First-principles data

Calculations on the (11-20) hexagonal molybdenum phosphide surface (6.5 Å film) with rev-vdW-DF2 yield a work function φ of 4.88 eV. Calculations on neutral copper on the aluminum site in 2H delafossite copper aluminum oxide (32-atom cell) with AM05 (remark: doubtful: the moment doesn't fit the electron count, so bands are partly filled on this k-mesh) yield a total spin moment per cell of 0.553 μB and a highest spin moment of any atom of 0.249 μB. Calculations on substitutional iridium in fcc ruthenium (1 in 27) with SevenNet-l3i5 (machine-learned potential) yield a substitution energy of -0.27 eV. With PBEsol, we obtain for phosphorus on the nitrogen site in δ-tungsten mononitride in P-6m2 (1 in 18) a unit-cell parameter a of 2.878 angstrom, a unit-cell parameter c of 2.890 angstrom, a mean dopant-site bond length (CN = 6) of 2.327 angstrom and a change in average atomic volume of 2.573 %. Calculations on a (111) slab of SrF<sub>2</sub> (strontium fluoride) (about 10 Å thick, with H for the outermost F) with HSE06 yield an E<sub>vac</sub> − E<sub>CBM</sub> of 1.05 eV. Calculations on substitutional magnesium in hcp cadmium (under +2% of biaxial strain in the (0001) plane, 1 in 36) with PET-OMat-S (machine-learned potential) yield a substitution energy of -0.26 eV. Calculations on the (110) zinc-blende Sn<sub>0.5</sub>Ge<sub>0.5</sub> surface (8.6 Å film, hydrogen-capped) with LDA yield an E<sub>vac</sub> − E<sub>CBM</sub> of 3.42 eV. With PBE+D4, we obtain for the (11-20) CuPt-ordered InP<sub>0.5</sub>As<sub>0.5</sub> surface (4.2 Å film) an ionization energy of 5.20 eV. Calculations on ordered Na<sub>0.25</sub>Li<sub>0.75</sub>H in Pm-3m with PBE yield a unit-cell parameter a of 4.284 angstrom. Calculations on neutral molybdenum on the vanadium site in MoVN<sub>2</sub> in P-3m1 (36-atom cell, from the pure elements) with PET-OMAD-S (machine-learned potential) yield a formation energy E<sub>f</sub> of 1.49 eV. Calculations on baddeleyite-type TaNO with PBE0@PBE yield a calculated bandgap energy of 3.96 eV. As measured, it has a band gap of 2.25 eV (powder, optical). With PBE, we obtain for a 2D sheet of Ga<sub>3</sub>In<sub>3</sub>SeS<sub>2</sub>Te<sub>3</sub> (remark: doubtful: it includes the strain energy of another functional's geometry) a heat of formation of -0.35 eV/atom. With SevenNet-0 (machine-learned potential), we obtain for BiFeV in F-43m an atomic volume of 17.6 A^3/atom. Calculations on the (100) surface of Pd2Au3 in C2/m (12.1 Å film) with PBEsol yield a work function φ of 5.14 eV. With r²SCAN, we obtain for η-Sn<sub>4</sub>Au in Ccce a unit-cell parameter a of 6.590 angstrom, a unit cell dimension b of 11.92 angstrom, a unit-cell parameter c of 6.489 angstrom, a calculated density of 8.754 g/cm^3, a mean nearest-neighbour distance of 2.894 angstrom and a minimum interatomic distance of 2.894 angstrom. Experimentally, it has a = 6.516 Å (298 K, Bond X-ray diffractometry, on the paper's own axes). Experimentally, Sn4Au (η, PtSn4 type, Aea2) has a density of 9.2 g/cm³. Calculations on Al substituting for Si (site 1 of 5) in SnSi5C6 in P3m1 (1 in 15) with PBE yield a unit-cell parameter a of 3.181 angstrom, a unit-cell parameter c of 15.75 angstrom, a mean dopant-site bond length (CN = 4) of 2.029 angstrom and a change in average atomic volume of 0.754 %. With CHGNet 0.3.0 (machine-learned potential), we obtain for the (110) surface of Co (cobalt) in Fm-3m (7.4 Å film) a γ<sub>surf</sub> of 1.70 J/m2. When Co (Fm-3m) is measured, the mean surface energy is 1.95 J/m² (solid-vapour, near melting point). Calculations on mercury on the lithium site in LiNbO3-type lithium tantalate (1 in 8) with PBE yield a unit-cell parameter a of 5.314 angstrom, a unit-cell parameter c of 13.96 angstrom, a mean dopant-site bond length (CN = 6) of 2.590 angstrom and a change in average atomic volume of 4.926 %. With PBEsol, we obtain for VTiSi<sub>4</sub> in Amm2 a DOS within ~0.4 eV of E<sub>F</sub> of 0.502 states/eV per atom. With PBE, we obtain for aluminum on the zinc site (site 2 of 4) in Zn<sub>2</sub>CdS<sub>3</sub> in P3m1 (1 in 12) a substitution energy of 0.60 eV. Calculations on a (10-10) slab of CoRe<sub>3</sub> (about 9 Å thick, with Mo for the outermost Re) with WC yield a DOS within ~0.2 eV of E<sub>F</sub> of 1.162 states/eV per atom. Calculations on the (110) CuMnAl<sub>2</sub> surface in P4/mmm (7.9 Å film) with r²SCAN yield a work function φ of 4.68 eV. With r²SCAN, we obtain for ordered Ta<sub>0.5</sub>Nb<sub>0.5</sub> in Pm-3m a calculated bandgap energy of 0.00 eV. With PBEsol, we obtain for the (10-10) surface of wurtzite ZnTe in P63mc (14.8 Å film) an E<sub>vac</sub> − E<sub>CBM</sub> of 3.58 eV. As measured, ZnTe (F-43m) has an electron affinity of 3.5 eV (approximate value). Calculations on boron on the nitrogen site in ZrHf<sub>2</sub>CN in R3m (1 in 7) with SevenNet-l3i5 (machine-learned potential) yield a substitution energy of 2.08 eV. With PBEsol, we obtain for Sb substituting for V in a sheet of VSe2 (under +1.6% of biaxial strain in its plane, 1 in 12) (remark: not the ground state) a DOS within ~0.4 eV of E<sub>F</sub> of 0.610 states/eV per atom, a spin polarization P close to the Fermi level of -3.02 %, a total spin moment per cell of 5.779 μB and a highest spin moment of any atom of 0.520 μB. With PBEsol, we obtain for the (11-20) ordered Mg<sub>0.5</sub>Zn<sub>0.5</sub>O surface in R-3m (4.5 Å film) a mean nearest-neighbour distance of 2.010 angstrom, a vertical distance between the film's topmost and bottommost nuclei of 2.927 angstrom and a minimum interatomic distance of 1.996 angstrom. Calculations on boron on the nitrogen site (next to 4 Nb and 2 Ta) in ordered Ta<sub>0.25</sub>Nb<sub>0.75</sub>N in Fmm2 (25% B) with PBE yield a DOS within ~0.4 eV of E<sub>F</sub> of 0.508 states/eV per atom. With MACE-MPA-0+D3(BJ) (machine-learned potential), we obtain for magnesium on the antimony site (site 1 of 2) in ordered BiSbS<sub>0.5</sub>Te<sub>2.5</sub> in Cm (1 in 6) a substitution energy of -1.14 eV. Calculations on NbTaV2Se8 in P-1 with PBEsol yield a DOS within ~0.4 eV of E<sub>F</sub> of 0.600 states/eV per atom, a spin polarization P close to the Fermi level of 26.30 %, a highest spin moment of any atom of 1.246 μB and a formation energy referenced to the C2/m phases of NbV<sub>3</sub>Se<sub>8</sub> and NbTa<sub>3</sub>Se<sub>8</sub> of 5.192 meV/atom. With PBE+rVV10L, we obtain for antimony on the tin site in 2H-tin disulfide in P-3m1 (under -1.6% of biaxial strain in the (0001) plane, 1 in 18) (remark: doubtful: it includes the strain energy of another functional's geometry) a substitution energy of 1.11 eV. With PBE, we obtain for CrB-type strontium monosilicide in Cmcm a heat of formation of -0.47 eV/atom. As measured, it has a formation enthalpy of -103.4 kJ/mol (powder, 298 K, Knudsen effusion mass spectrometry and weight loss).